DFT results

[optB88-vdW] PtSe4Sn (space group C2/m): calculated energy gap = 0.00 eV
[DFT-LDA] GeMgO3 (space group P4mm): mean atomic volume = 11.0 Å³/atom [experiment: GeMgO3 (C2/c): volume = 10.88 Å³/atom (293 K, diffraction)]
[r²SCAN+rVV10] ordered CdSe0.8Te0.2 (space group I-4m2): CBM effective mass = 0.09 m₀
[rev-vdW-DF2] Ge2SbScTe5 (space group P3m1), -2.4% isotropic strain within the (0001) plane: mean atomic volume = 28.3 Å³/atom
[r2SCAN meta-GGA] GaInSe3, free-standing 2D crystal (remark: doubtful): ionization potential = 6.54 eV
[rigid-ion Morse (force field)] cubic O3SrTi, under an applied pressure of 8 GPa: mean atomic volume = 11.6 Å³/atom [experiment: O3SrTi (Pm-3m) at ambient pressure: volume = 11.91 Å³/atom (diffraction)]
[DFT (PBE)] loellingite As2Fe: Voigt–Reuss–Hill shear modulus = 112.8 GPa, E_Hill = 267.1 GPa, ν (Hill average) = 0.183, longitudinal wave velocity of the polycrystalline aggregate = 6.250 km/s, S-wave velocity of the polycrystalline material = 3.892 km/s
[HSE03] Mg2CdZnSe4 (space group P4/mmm): calculated energy gap = 0.00 eV
[PET-OMAD-S (machine-learned potential)] PbZnSeTe (space group R3m) (remark: without LO-TO splitting): maximum zone-center phonon frequency (no LO-TO splitting) = 168 cm^-1
[GLLB-SC] GaSb-I, under an applied pressure of 3 GPa: reciprocal of the direction-averaged inverse hole effective mass = 0.084 m₀ [experiment: GaSb (F-43m) at ambient pressure: hole mass = 0.06 m_e (smallest effective mass)]
[DFT (PBEsol)] Hf2S6Ti, free-standing 2D crystal: electron affinity χ = 5.59 eV
[revPBE] F4GaK (space group I-4m2): calculated min. direct gap = 5.030 eV
[PET-MAD-S 1.6 (machine-learned potential)] theta-Al2Cu, under an applied pressure of 6 GPa: mean atomic volume = 13.8 Å³/atom [experiment: Al2Cu (I4/mcm) at ambient pressure: volume = 14.96 Å³/atom (diffraction)]
[r2SCAN meta-GGA] GeMoSi3W (space group P4mm), +1% isotropic strain within the (001) plane: DOS within ~0.2 eV of EF = 0.083 states/eV per atom, E(ε) − E(0) = 4.055 meV/atom, average in-plane stress (σxx + σyy)/2 (tensile > 0) = 4.720 GPa
[DFT (PBEsol)] F3ISn2 (space group Cmcm), under uniaxial strain of +0.5% in the [100] direction: lattice parameter a = 4.289 Å, b lattice parameter = 13.51 Å, c = 9.027 Å, D_calc = 5.353 g/cm3, average nearest-neighbor distance = 2.392 Å, minimum distance from I to its nearest neighbors = 3.492 Å [experiment: F3ISn2 (Cmcm): a = 4.371, b = 13.502, c = 9.34 Å (diffraction, on the paper's own axes)]
[HSE03] CdHg3STe3 (space group Pmm2) (remark: doubtful: the step to a band edge, which was taken from another method's bands, may not hold here): calculated energy gap = 0.00 eV
[PET-OMAD-S+D3(BJ) (machine-learned potential)] GaN3Sc2 (space group C2/m): mean atomic volume = 10.4 Å³/atom
[DFT (PBEsol)] GePbSTe (space group Pmm2): D_calc = 6.863 g/cm3, average nearest-neighbor distance = 2.807 Å, lattice parameter a = 4.153 Å, b lattice parameter = 6.053 Å, c = 4.230 Å, ⟨d⟩ from the Ge site to its 6 NNs = 2.988 Å
[DFT-LDA] CdCuO2 (space group P4/nmm): calculated energy gap = 0.00 eV
[HSE06@PBE] Al2LaLuO6 (space group R32), +2% [0001] uniaxial strain, lateral dimensions fixed: calculated min. direct gap = 7.248 eV
[HSE06 hybrid DFT] SbScSeTe2, free-standing 2D crystal, -1.2% in-plane biaxial strain: calculated energy gap = 1.41 eV
[PET-OMAD-S (machine-learned potential)] C2N2Ta3W (space group Cm), +1.2% isotropic strain within the (100) plane: mean atomic volume = 10.9 Å³/atom
[DFT (PBEsol)] AgInS2 (space group Aem2): D_calc = 4.965 g/cm3, average nearest-neighbor distance = 2.452 Å, lattice parameter a = 8.181 Å, b lattice parameter = 8.189 Å, c = 11.45 Å [experiment: AgInS2 (chalcopyrite, I-42d): density = 5 g/cm³ (X-ray)]
[PW91] AuSn8Sb (space group C222): calculated energy gap = 0.00 eV
[r2SCAN meta-GGA] TiVW2N2 (space group C2221): calculated energy gap = 0.00 eV
[DFT (PBEsol)] Co2Ge (space group Pnma): DOS within ~0.4 eV of EF = 1.068 states/eV per atom, spin polarisation of the electronic states near the Fermi level = -28.79 %, maximum local spin moment = 0.720 μ_B
[SevenNet-l3i5 (machine-learned potential)] TaSbO5 (space group I4mm): mean atomic volume = 18.9 Å³/atom
[DFT (PBE)] CGePb2 (space group R3m): DOS within ~0.2 eV of EF = 0.279 states/eV per atom, average Fermi velocity = 5.474 10⁵ m/s, Voigt–Reuss–Hill shear modulus = 20.49 GPa, E_Hill = 53.71 GPa, C11 = 74.53 GPa, C12 = 35.20 GPa
[DFT (PBEsol)] Nb2AsP (space group Imm2), -1.5% uniaxial strain along [010]: lattice parameter a = 3.373 Å, b lattice parameter = 3.352 Å, c = 11.51 Å, D_calc = 7.443 g/cm3, average nearest-neighbor distance = 2.540 Å, minimum distance from Nb to its nearest neighbors = 2.518 Å
[rev-vdW-DF2] Mo2Te8TiW (space group Cm), +1.5% isotropic strain within the (100) plane (remark: doubtful): E(ε) − E(0) = 4.038 meV/atom
[HSE06@PBE] SnGe2SiO8 (space group P2/m), +1% biaxial strain in the (001) plane, other dimensions held: calculated energy gap = 3.31 eV
[Stillinger-Weber (force field)] ordered Cd0.625Hg0.375Te (space group Pm): mean atomic volume = 33.9 Å³/atom